Computed values

## Ba2CuMgMn2F14 (P-1)
r2SCAN+U results
NN Mn–F separation: 1.82 Å
NN Cu–F separation: 1.88 Å
NN Mg–F separation: 2.05 Å
NN Ba–F separation: 2.58 Å

## trigonal Zr$_2$Pd$_4$GaAl (No. 164)
r²SCAN results
elastic modulus c$_{11}$: 237 GPa
elastic modulus c$_{12}$: 136 GPa
elastic modulus c$_{13}$: 109 GPa
elastic modulus c$_{33}$: 254 GPa
elastic modulus c$_{44}$: 41.8 GPa
elastic modulus c$_{14}$: 3.2 GPa

## hexagonal Nd$_8$CoGa$_3$ (No. 186)
r²SCAN results
number of electrons in occupied 5d states per Nd atom: 2.2
centre of gravity of the occupied Nd 5d states with respect to the Fermi energy: -1.54 eV
number of electrons in occupied 3d states per Co atom: 7.8
centre of gravity of the occupied Co 3d states with respect to the Fermi energy: -1.92 eV
number of electrons in occupied 4s states per Ga atom: 1.2
centre of gravity of the occupied Ga 4s states with respect to the Fermi energy: -6.10 eV

## tetragonal Ga$_4$Al (No. 123)
r²SCAN results
compression modulus: 60 GPa

## monoclinic C$_{10}$H$_{13}$ClO$_2$ (No. 4)
r2SCAN+rVV10 results
number of electrons in occupied 3p states per Cl atom: 5.1
occupied Cl 3p band center relative to the valence band maximum: -3.54 eV

## hexagonal BaSrPd$_4$Si$_2$ (No. 187)
r²SCAN results
enthalpy of formation: -0.7 eV/atom

## monoclinic lanthanum metaphosphate (No. 9)
r²SCAN results
V/N: 16 A^3/atom
experimental value: LaP3O9 (C2221): volume = 13.90 Å³/atom (diffraction)

## triclinic MgV$_8$(PO$_4$)$_{12}$ (No. 1)
r2SCAN+U results
hole effective mass at 3° from the a axis: 11 m0
effective hole mass along a direction 3 degrees from the crystallographic b axis: 28 m0

## tetragonal Y$_2$Pt$_4$Ga$_3$Si (No. 115)
r²SCAN results
optical reflectivity R at 450 nm: 46 %
optical reflectivity R at 550 nm: 49 %
optical reflectivity R at 633 nm: 61 %
optical reflectivity R at 650 nm: 61 %

## trigonal calcium arsenide (No. 164)
r2SCAN+rVV10 results
∂E$_g$/∂p: -177 meV/GPa
calculated band-gap deformation potential dE_g/d ln V: 6.12 eV
hydrostatic bulk modulus: 34.6 GPa

## monoclinic AcBeZrN$_3$ (No. 11)
r2SCAN shifted to the HSE06 gap results
refractive index n$_a$ at 589 nm: 2.85
n(589 nm, E ⊥ ab): 2.93
n$_b$(589 nm): 3.18

## Rb4Au7Sn2 (R-3m)
r²SCAN results
number of electrons in occupied 4p states per Rb atom: 6.0
centre of gravity of the occupied Rb 4p states with respect to the Fermi energy: -12.80 eV
number of electrons in occupied 5d states per Au atom: 9.8
centre of gravity of the occupied Au 5d states with respect to the Fermi energy: -4.46 eV
number of electrons in occupied 5s states per Sn atom: 1.5
centre of gravity of the occupied Sn 5s states with respect to the Fermi energy: -7.85 eV

## tetragonal Mg$_2$Pd$_2$CuZn$_5$ (No. 127)
r²SCAN results
Pd 4d partial density of states at the Fermi level per eV per Pd atom: 0.13
Cu 3d partial density of states at the Fermi level per eV per Cu atom: 0.099
Zn 3d partial density of states at the Fermi level per eV per Zn atom: 0.006

## monoclinic C$_{11}$H$_{16}$N$_4$O$_5$ (No. 4)
r2SCAN+rVV10 shifted to the HSE06 gap results
photon energy at which the direct absorption coefficient reaches 1 μm⁻¹: 5.41 eV
calculated absorption threshold measured from the band-gap energy: 0.21 eV
photon energy at which the direct absorption coefficient reaches 10 μm⁻¹: 5.63 eV
direct absorption coefficient at 589 nm: 0.00 per μm
ideal solar cell efficiency η (thickness L = 0.5 μm, direct absorption): 0.0 %

## monoclinic Rb$_5$Zr$_2$F$_{13}$ (No. 12)
r²SCAN results
electron effective mass m$_n$* (density of states): 2.8 m0
effective conduction band density of states (300 K): 1.2e+20 per cm³
energy offset of the second conduction band from the first: 0.10 eV
density-of-states mass m$_d$* for holes: 25 m0
valence band effective density of states N$_v$ at 300 K: 3.1e+21 per cm³
energy offset between the first and second valence bands: 0.00 eV

## cubic manganese(II) nitrate (No. 205)
HSE06 results
calculated minimum direct band gap: 4.43 eV